Calculated properties

* AlCoMnSi (space group F4̄3m, No. 216): PET-OMat-S (machine-learned potential) polycrystalline shear modulus in the Voigt-Reuss-Hill approximation 96.10 GPa, modulus of elasticity (Hill average) 248.7 GPa, elastic constant C11 313.1 GPa, elastic constant C12 145.2 GPa, elastic constant C44 105.2 GPa
* Ba2ZrPbO6 (space group P4/mmm): SevenNet-l3i5+D3(BJ) (machine-learned potential) (remark: without LO-TO splitting) highest optical phonon frequency at Γ 663 1/cm
* FeCo (space group R3̄m, No. 166), -1.5% axial strain in the [0001] direction: DFT (PBEsol) mean Fermi speed 2.695 10⁵ m/s, largest on-site spin moment 2.380 μ_B, strain-induced change in total energy 2.177 meV/atom, uniaxial normal stress (compression negative) -4.097 GPa; vs experimental value: unstrained FeCo (Pm-3m): ordered moment = 2.9 μB (for Fe)
* lanthanum lutetium oxide (space group P3m1, No. 156): DFT (PBEsol) elastic constant C44 73.47 GPa, Poisson's ratio (Voigt–Reuss–Hill average) 0.397, polycrystalline longitudinal sound velocity 4.565 km/s, shear sound speed (polycrystalline) 1.885 km/s, Debye characteristic temperature from elastic data 262.8 K
* PtIrMo₄Nb₂ (space group Pm, No. 6): PW91 E_form -0.21 eV atom⁻¹
* antifluorite dimagnesium stannide (space group Fm3̄m, No. 225), at a pressure of 2 GPa: CHGNet 0.3.0 (machine-learned potential) mean atomic volume 25.3 Å3/atom; vs experimental value: Mg2Sn (Fm-3m) at ambient pressure: volume = 25.73 Å³/atom (diffraction)
* MgI2, sheet: AM05 calculated electronic band gap 3.70 eV
* RuHfPb₂O₆ (space group C2/m, No. 12): DFT (PBE) density of states within about 0.2 eV of the Fermi energy 0.310 states/eV per atom, spin polarization around the Fermi energy -98.32 %, largest on-site spin moment 1.063 μ_B
* indium monophosphide, (001) biaxial strain, ε = +3%: DFT (PBEsol) softest optical mode frequency at q = 0 (negative if unstable) 283.4 1/cm
* Ni7Al2Ge2 (space group P-6m2), -1.5% biaxial strain in the (0001) plane: DFT (PBEsol) lattice constant a 3.877 angstrom, unit-cell edge length c 9.874 angstrom, calculated density 7.883 g/cm^3, mean nearest-neighbor separation 2.338 angstrom, shortest Ni–X distance (X in the first shell) 2.238 angstrom, distance from Ni to its farthest first-shell neighbor 2.630 angstrom
* TaNb3AsP3 (space group Cm), +2% biaxial strain in the (001) plane: DFT (PBEsol) lattice constant a 12.09 angstrom, lattice parameter b 3.419 angstrom, unit-cell edge length c 6.589 angstrom, calculated density 7.989 g/cm^3, mean nearest-neighbor separation 2.537 angstrom, shortest Ta–X distance (X in the first shell) 2.527 angstrom
* TiW5N6 (space group P-31m): PET-OMat-S (machine-learned potential) softest optical mode frequency at q = 0 (negative if unstable) 121.6 1/cm
* ordered Mg₀.₂₅Cd₀.₂₅Zn₀.₅O (space group Imm2, No. 44): mBJ (remark: doubtful: the cells may differ in a second way, such as a distortion that only some of them made, so their differences needn't come from the stated change) hole effective mass (harmonic mean over directions) 1.341 m₀
* tetragonal lead(II) titanate, +1.6% axial strain in the [110] direction: PET-OMat-S+D3(BJ) (machine-learned potential) mean atomic volume 12.8 Å3/atom; vs experimental value: unstrained PbTiO3 (P4mm): volume = 12.62 Å³/atom (298 K, diffraction)
* W3MoSe8 (space group Pmm2), +2.4% uniaxial strain along [010]: DFT (PBE) calculated electronic band gap 0.98 eV
* VTi₂S₂Se₄ (space group P3m1, No. 156), +1.5% axial strain in the [11̄00] direction: PBE+D3(BJ) mean lateral strain ε_lat -0.340 %
* Mg2SnSiN4 (space group C2), at 16 GPa: DFT (PBE) (remark: doubtful) hole effective mass (harmonic mean over directions) 3.769 m₀
* ZrW₃S₈ (space group P6̄m2, No. 187): PBE+D3(BJ) calculated density 6.798 g/cm^3, mean nearest-neighbor separation 2.444 angstrom, lattice constant a 3.238 angstrom, unit-cell edge length c 24.19 angstrom, average of the 6 shortest interatomic distances from the Zr site 2.503 angstrom
* AlGaInN₃ (space group Cm, No. 8), (010) biaxial strain, ε = +2.4%: DFT (PBE) mean atomic volume 13.2 Å3/atom
* BiSbI₆, sheet, isotropic in-plane strain of +1.6%: r2SCAN meta-GGA ionization potential 6.56 eV
* ordered MoS₁.₅Se₀.₅ (space group P3m1, No. 156), (0001) biaxial strain, ε = +1.5%: PBE0@PBE calculated minimum vertical band gap 2.431 eV
* fcc elemental tantalum: DFT (PBEsol) calculated density 16.50 g/cm^3, mean nearest-neighbor separation 2.953 angstrom, lattice constant a 4.177 angstrom, average of the 12 shortest interatomic distances from the Ta site 2.953 angstrom; vs experimental value: Ta (Im-3m): density = 16.65 g/cm³ (initial density of shock-compression samples)
* Fe2CoGa (space group Fm-3m): SevenNet-l3i5 (machine-learned potential) E_form -0.11 eV atom⁻¹
* cubic indium digermanate, (001) biaxial strain, ε = +2.4%: r2SCAN meta-GGA (remark: doubtful) hole effective mass (harmonic mean over directions) 1.144 m₀, strain-induced change in total energy 15.82 meV/atom
* NiRuGe₂ (space group P2₁, No. 4), at a pressure of 8 GPa: DFT (PBE) electronic density of states at the Fermi level N(EF) 0.148 states/eV per atom
* Li4MgPbO4 (space group C2/m): MACE-MPA-0 (machine-learned potential) (remark: without LO-TO splitting) highest optical phonon frequency at Γ 594 1/cm
* Zn₃SSeTe (space group Cm, No. 8), -1.6% axial strain in the [010] direction: DFT (PBE) lattice constant a 13.57 angstrom, lattice parameter b 4.026 angstrom, unit-cell edge length c 5.810 angstrom, calculated density 5.035 g/cm^3, mean nearest-neighbor separation 2.431 angstrom, shortest Zn–X distance (X in the first shell) 2.362 angstrom
* ReMo₂WS₈ (space group P3m1, No. 156): r2SCAN meta-GGA (remark: doubtful: it includes the strain energy of another functional's geometry) E_form -0.79 eV atom⁻¹
* ordered CuIn₀.₅Ga₀.₅O₂ (space group P6̄m2, No. 187), -0.75% axial strain in the [0001] direction: PBE0 calculated minimum vertical band gap 3.468 eV
* ordered Cd₀.₅Zn₀.₅SnO₃ (space group R3, No. 146): DFT (PBE) calculated electronic band gap 1.26 eV
* ordered Sn₀.₂₅Ge₀.₇₅ (space group P3̄m1, No. 164), (0001) biaxial strain, ε = +1.6%: PET-OMat-S (machine-learned potential) strain-induced change in total energy 4.946 meV/atom, mean in-plane stress σ∥ (positive = tensile) 1.791 GPa
* perovskite magnesium metagermanate, (001) biaxial strain, ε = +1%: DFT-LDA mean atomic volume 9.1 Å3/atom; vs experimental value: unstrained MgGeO3 (C2/c): volume = 10.88 Å³/atom (293 K, diffraction)